Simulation summary

orthorhombic LaO3Sc by HSEsol → calculated direct band gap 5.85 eV; vs lab value: band gap 6.0 eV (onset of optical conductivity)
AlNdO3 (space group R-3c, no. 167) by B3LYP → volume 10.8 Å^3/atom; vs lab value: volume 10.69 Å³/atom (diffraction)
BaN6 (space group P21/m, no. 11) by r2SCAN0 → enthalpy of formation -0.16 eV/atom; vs lab value: formation enthalpy -22 kJ/mol
δ-MoN (space group P63mc) by rVV10 → magnetic moment per atom 0.00 μ_B/atom
F5Mo (space group C2/m, no. 12) by MS2 → enthalpy of formation -2.43 eV/atom; vs lab value: formation enthalpy -1385 kJ/mol
LuNiSi3 (space group Cmmm) by RPBE → lattice parameter a 3.926 Å, b-axis length 21.030 Å, cell length c 3.932 Å
zinc blende MnS by PBE → enthalpy of formation -0.63 eV/atom; vs lab value: formation enthalpy -47.6 kcal/mol (β, sphalerite, 298 K)
B20 CoSi by vdW-DF-cx → site-resolved spin magnetic moment of Co 0.00 μB